crystal  symmetry  functional  remark  result  experiment
hexagonal Ce2O3  -  r²SCAN  -  largest local moment 0.90 μ_B; magnetization 0.00 T  -
Ru2LaCsO7  P4/mmm, tetragonal  PBEsol  -  largest local moment 0.98 μ_B; magnetization 0.00 T; absolute value of the spin polarization at EF 0.0 %; ferromagnetic stabilization energy relative to the lowest competing magnetic order -11 meV per magnetic atom  -
CuAgRbF6  C2/c, monoclinic  r²SCAN+rVV10  -  largest local moment 1.14 μ_B; magnetization 0.00 T  -
Cs3NiCoO5  P3m1  r²SCAN  the magnetic order is undecided  largest local moment 2.72 μ_B; magnetization 0.10 T  -
Fe2Mn3F12  P2, monoclinic  r²SCAN+U  -  largest local moment 4.22 μ_B; magnetization 0.27 T; ferromagnetic stabilization energy relative to the lowest competing magnetic order -95 meV per magnetic atom  -
V2SiO6  Fdd2  r²SCAN+U  -  largest local moment 0.74 μ_B; magnetization 0.00 T; ferromagnetic stabilization energy relative to the lowest competing magnetic order -26 meV per magnetic atom  -
Mn3Cs4Br12  Cmmm, orthorhombic  r²SCAN+U  -  largest local moment 4.32 μ_B; magnetization 0.00 T; ferromagnetic stabilization energy relative to the lowest competing magnetic order -3 meV per magnetic atom  -
MoTaO4  I4_1md, tetragonal  HSE06  -  largest local moment 1.61 μ_B; magnetization 0.00 T; ferromagnetic stabilization energy relative to the lowest competing magnetic order -36 meV per magnetic atom  -
V3MgO6  P1, triclinic  r²SCAN+U  -  largest local moment 1.48 μ_B; magnetization 0.58 T; ferromagnetic stabilization energy relative to the lowest competing magnetic order 15 meV per magnetic atom  -
ThCr2Si2-type Co2SrP2  -  r²SCAN  the magnetic order is undecided  largest local moment 0.57 μ_B; magnetization 0.16 T; absolute value of the spin polarization at EF 29 %; ferromagnetic stabilization energy relative to the lowest competing magnetic order 3 meV per magnetic atom  -
BaCuCrTe3  Cmcm  r²SCAN  the magnetic order is undecided  largest local moment 3.41 μ_B; magnetization 0.21 T; absolute value of the spin polarization at EF 59 %; ferromagnetic stabilization energy relative to the lowest competing magnetic order 0.6 meV per magnetic atom  -
AlFeO3  R32, rhombohedral  r²SCAN+U  -  largest local moment 3.94 μ_B; magnetization 0.00 T; ferromagnetic stabilization energy relative to the lowest competing magnetic order -232.4 meV per magnetic atom  AlFeO3 (orthorhombic, Pna21): saturation moment per atom 0.08 μB (powder, approximate, spontaneous magnetization per Fe)
MgFe2O4  R3m  PBE  -  largest local moment 3.60 μ_B; magnetization 0.00 T; absolute value of the spin polarization at EF 0.0 %; ferromagnetic stabilization energy relative to the lowest competing magnetic order -67 meV per magnetic atom  MgFe2O4 (spinel, Fd-3m): ordered moment 3.89 μB (for Fe, Fe3+ on tetrahedral A site, 14 mol% Mg on A sites, neutron diffraction), saturation magnetisation 0.138 T (298 K, depends on heat treatment)
Mn5Ca2Ge3  I4/mmm, tetragonal  r²SCAN  the magnetic order is undecided  largest local moment 3.58 μ_B; magnetization 0.17 T; absolute value of the spin polarization at EF 6 %; ferromagnetic stabilization energy relative to the lowest competing magnetic order -129 meV per magnetic atom  -
CoKAsO4  R-3, rhombohedral  r²SCAN  the magnetic order is undecided  largest local moment 2.57 μ_B; magnetization 0.33 T  saturation moment per atom 0.3143 μB (powder, in a saturating field, 2 K, SQUID magnetisation)
BaYFe3O7  P312  r²SCAN  -  largest local moment 3.78 μ_B; magnetization 0.00 T; ferromagnetic stabilization energy relative to the lowest competing magnetic order -360 meV per magnetic atom  -